Calculated properties

Task: estimate the hybrid DFT (HSE06) result for BaB2SiTe6 in #1.
Answer: theoretical E_g (direct) 2.221 eV

Q: What does DFT (LDA) give for Pb3SeTe2 in #164?
A: The average volume per atom is 30.3 A^3/atom.

Task: estimate the Stillinger-Weber (force field) result for Hg3SSe2 in Cmc21.
Answer: VRH shear modulus G 20.47 GPa, VRH Young's modulus 54.81 GPa, Poisson's ratio (Voigt–Reuss–Hill average) 0.339, polycrystalline longitudinal sound velocity 3.222 km/s, speed of sound (shear waves, polycrystal) 1.591 km/s and Debye temperature Θ_D from the average sound velocity 177.1 K

Q: What does SevenNet-l3i5 (machine-learned potential) give for ScSb3S6 in #148?
A: The average volume per atom is 26.7 A^3/atom.

Task: estimate the r2SCAN+rVV10 result for TiTe2 in P63mc.
Answer: average volume per atom 27.8 A^3/atom
Experiment gives TiTe2 (P-3m1) a volume of 26.76 Å³/atom (diffraction).

Task: estimate the r2SCAN+D4+SOC result for BaZnAl3 in I-4m2.
Answer: formation enthalpy -0.25 eV/atom

Q: What does AFQMC give for AlZnPTe in #160?
A: The cohesive energy is 3.288 eV/atom.

Q: What does hybrid DFT (HSE06) give for Na2KP in #59 ((001) in-plane biaxial strain of -0.75%)?
A: The average volume per atom is 27.9 A^3/atom.

Q: What does HSEsol give for RhTa2 in #140 (constrained to the Ta2Co lattice)?
A: The electronic density of states near the Fermi level (within about 0.2 eV) is 0.466 states/eV per atom.

Task: estimate the PET-OMat-S (machine-learned potential) result for HgCd2S2Te in #44 ((010) in-plane biaxial strain of +1.5%).
Answer: softest optical mode frequency at q = 0 (negative if unstable) 26.67 cm-1

Q: What does DFT (r2SCAN) give for AuRb2Cs2I2Cl in #10?
A: The mass per unit volume is 3.950 g cm⁻³, the mean distance to the closest neighbouring atom is 3.566 Å, the unit-cell edge length a is 8.930 Å, the b-axis lattice constant is 5.147 Å, the lattice parameter c is 8.947 Å and the cell angle beta (conventional cell) is 109.4 deg.

Q: What does hybrid DFT (HSE06) give for Be4RbAs3 in #123 (constrained to the KBe4As3 lattice)?
A: The theoretical E_g (direct) is 1.441 eV.

Q: What does DFT (PBEsol) give for ZnMg2S3 in #9 (remark: without LO-TO splitting)?
A: The highest optical phonon frequency at Γ is 352 cm-1.

Task: estimate the AM05 result for GaAlCuS3Br in #8 (+3% [001]/[010] shear strain).
Answer: theoretical E_g (direct) 1.189 eV

Q: What does PET-MAD-S 1.6 (machine-learned potential) give for AlAg2Pd2 in #139?
A: The B_0 is 113 GPa.

Task: estimate the DFT (PBEsol) result for TiW2C3 in #8.
Answer: average volume per atom 10.3 A^3/atom

Task: estimate the B3LYP result for Zn2HgCdSe4 in #156 (constrained to the CdHgZn2S4 lattice).
Answer: theoretical E_g (direct) 1.694 eV

Task: estimate the DFT (LDA) result for lithium gallium selenide in #122.
Answer: electron effective mass m* 0.23 mₑ

Task: estimate the PET-OMAD-S (machine-learned potential) result for discandium carbide in #227.
Answer: B_0 75 GPa

Task: estimate the mBEEF result for Nb3AsP2 in #187.
Answer: electronic density of states near the Fermi level (within about 0.2 eV) 0.247 states/eV per atom

Q: What does DFT (r2SCAN) give for Fe6Co2NiSi3 in Imm2?
A: The electronic density of states near the Fermi level (within about 0.4 eV) is 0.374 states/eV per atom, the spin polarization near the Fermi level is 13.01 %, the highest phonon frequency at q = 0 for the cell used in the calculation is 356.4 cm-1, the largest single-site spin moment (m_max) is 2.877 μB and the ΔE_mix vs. F-43m Fe2CoSi and F-43m Fe2NiSi is -16.13 meV per atom.

Q: What does hybrid DFT (HSE06) give for SnHgBa in #187?
A: The Debye temperature Θ_D from the average sound velocity is 177.1 K.

Q: What does MS-PBEl give for cubic perovskite BaSiO3 in Pm-3m?
A: The formation enthalpy is -2.43 eV/atom.
Experimentally, BaSiO3 (P212121) has a formation enthalpy of -388.7 kcal/mol (298 K).

Q: What does hybrid DFT (HSE06) give for YCd2SbO6 in R3?
A: The theoretical band gap is 3.51 eV.